Simulation summary

Crystal  Symmetry  Case  experiment  Theory  Remark  Result
BiSb₃Se₂Te₄  #8  isolated sheet, 1L  -  HSE06  -  theoretical Eg^dir 1.357 eV
WReS₄  #12  isolated sheet, 1L  -  PET-MAD-S 1.6 (machine-learned potential)  doubtful: it includes the strain energy of another functional's geometry  formation energy -0.6 eV per atom
In₃GaN₄  #160  -  -  PET-OMAD-S (machine-learned potential)  -  mean atomic volume 14 Å³ per atom
alpha-tin(II) oxide  -  isolated sheet, 3-layer  SnO (P4/nmm): optical gap = 4.2 eV (nanostructure, 1 layer, electron energy-loss onset)  LDA  -  theoretical E_gap 0.3 eV